DFT results

HSE06 gives the neutral point defect V_{S} in scandium sulfide Sc3S2 (No. 166) (35-atom supercell, Sc-rich conditions) (remark: doubtful: it includes the strain energy of another functional's geometry) a ΔE_f of 0.21 eV.
SevenNet-l3i5+D3(BJ) (machine-learned potential) predicts that ordered Sr0.5Ca1.5CuSb (No. 115) has an average volume per atom of 25.6 Å³ per atom.
SOGGA predicts that the cesium nickel chloride Cs2NiCl5 (No. 107) has a magnetization M of 0.12 μB per atom.
r²SCAN predicts that the neutral point defect V_{Ti} in TiRh2Al intermetallic (No. 139) (supercell of 32 atoms) (remark: doubtful: the result may have an error that comes from the set-up or the analysis) has an average outward relaxation of the first-neighbor shell around the defect of -0.013 Å.
r²SCAN gives the point defect Ge_{Al} (site 1 of 2) in Ga3Al2BAs6 (No. 156) (substitution level 1/6) a ΔE_sub of 2.02 eV.
HSE06 gives the neutral point defect C_{S} in Hf8C3N3S2 (No. 164) (48-atom cell, chemical potentials of the pure elements) (remark: doubtful: it includes the strain energy of another functional's geometry) a ΔE_f of 2.01 eV.
PBEsol gives TiRuAl5 intermetallic (No. 123) a DOS within ~0.4 eV of E_F of 0.437 states/eV per atom.
optB88-vdW gives the (100) surface of MgLaSn (P4/nmm) (9.2 Å film) a work function φ of 3.09 eV.
In the lab, MgTiO3 (geikielite (hexagonal), R-3) shows a refractive index of 2.19 (mean index). r²SCAN gives LiNbO3-type MgTiO3 (R3c) an energy at which optical absorption first reaches 10 per micrometre of 4.003 eV, a reflectance R at λ = 589 nm of 15.78 %, an optical constant n at 589 nm of 2.318, an extinction coefficient k at 589 nm of 0.000, an optical constant n at 193 nm of 2.032 and an extinction coefficient k at 193 nm of 0.685.
r²SCAN gives ordered Ag2HgSnSe1.5S2.5 (No. 1) a mean nearest-neighbour (NN) distance of sulfur for a coordination number of 4 of 2.528 Å.
PBEsol gives Ni2Sn3 intermetallic (No. 167) (remark: without LO-TO splitting) an ω_max(Γ) of 244 cm-1.
r²SCAN gives the point defect Hg_{Pd} in A15 Ti3Pd (substitution level 1/8) a ΔE_sub of 0.75 eV.
HSE06 predicts that Sc2Cu3Al intermetallic (No. 194) has a DOS within ~0.4 eV of E_F of 0.498 states/eV per atom.
PBEsol+D3(BJ) predicts that normal spinel Mg2SnO4 (Fd-3m) (remark: doubtful: it includes the strain energy of another functional's geometry) has an enthalpy of formation of -2.38 eV/atom.
Experiment gives MnIrSn (F-43m) a volume of 19.69 Å³/atom (diffraction). PET-OMat-S (machine-learned potential) predicts that half-Heusler MnIrSn has an average volume per atom of 19.3 Å³ per atom.
HSE06 gives a (010)-oriented surface of ordered TiNiGe0.5Si0.5 (No. 26) (21.1 Å thin film) a calculated E_g of 0.00 eV.